Computed values

LDA gives rhombohedral GeSb2Se4 (space group R3m) an enthalpy of formation of -0.22 eV atom⁻¹.
PET-OMAD-S+D3(BJ) (machine-learned potential) predicts that the (100) face of orthorhombic Al2GaP3 (space group Imm2) (film 3.9 angstroms in thickness) has a surface energy γ of 1.06 J m-2.
PBEsol gives hexagonal AlMg7 (space group P-6m2) a near-Fermi-level density of states (DOS, window half-width ≈ 0.4 eV) of 0.419 states/eV per atom.
PBE gives As substituting for Se in a sheet of SnSeTe (25% As) a near-Fermi-level density of states (DOS, window half-width ≈ 0.4 eV) of 0.427 states/eV per atom.
WC predicts that hexagonal Co3GeSi2Ti3 (space group P-62m) has a near-Fermi-level density of states (DOS, window half-width ≈ 0.4 eV) of 0.715 states/eV per atom.
EAM (force field) gives monoclinic Co2FeNiPd4 (space group Pm) a VRH shear modulus G of 54.28 GPa, a VRH-averaged elastic modulus E of 147.9 GPa, a highest Gamma-point phonon wavenumber of the calculated cell of 261.8 1/cm and a mixing energy relative to FeCo2Ni5 and FeCo2Pd5 in the Pm structure of 26.18 meV atom⁻¹.
optB86b-vdW gives a (001) film of Al2Cu (about 13 Å thick ({111} on the underlying cubic axes), with Ni for the outermost Cu) an E_vac − E_F of 4.50 eV.
r2SCAN+D3(BJ) predicts that demicheleite-(Br) (BiBrS) (remark: doubtful: it includes the strain energy of another functional's geometry) has an enthalpy of formation of -0.78 eV atom⁻¹. Experiment gives it a formation enthalpy of -168.2 kJ/mol, or -0.5811 eV/atom (powder, 298 K, decomposition pressure measurements).
HSE06@PBE predicts that the (10-10) face of hexagonal ordered CdS0.5Se0.5 (space group P63mc) (film 7.3 angstroms in thickness) has a computed energy gap of 1.88 eV.
PBEsol predicts that monoclinic AgAuO12Ti4Y2 (space group Pm) (remark: doubtful) has a harmonic mean of the directional hole effective masses of 5.525 m_e.
rigid-ion Morse (force field) predicts that the (110) face of zircon (O4SiZr) (film 4.7 angstroms in thickness) has a surface energy γ of 2.25 J m-2.
PBE predicts that a S(Cl) center in rock-salt ClCs (space group Fm-3m) (1/16 substitution) (remark: doubtful) has a maximum local spin moment of 0.500 μB.
PET-OMat-S (machine-learned potential) predicts that the (0001) face of hexagonal Si2W (space group P6222) (film 8.9 angstroms in thickness) has a surface energy γ of 1.66 J m-2.
PBEsol gives the (11-20) surface of MnCoSn (space group P63/mmc) (8.6 Å film) a surface energy γ of 1.43 J m-2.
SCAN gives a neutral Ti-on-Pt antisite (site 3 of 7) in TiPt7Si8 (space group Pm) (32-atom cell) a near-Fermi-level density of states (DOS, window half-width ≈ 0.4 eV) of 0.330 states/eV per atom.
LAK predicts that the (110) surface of PbSnTe2 (space group P4/mmm) (12.7 Å film) (remark: doubtful: it includes the strain energy of another functional's geometry) has a surface energy γ of 0.12 J m-2.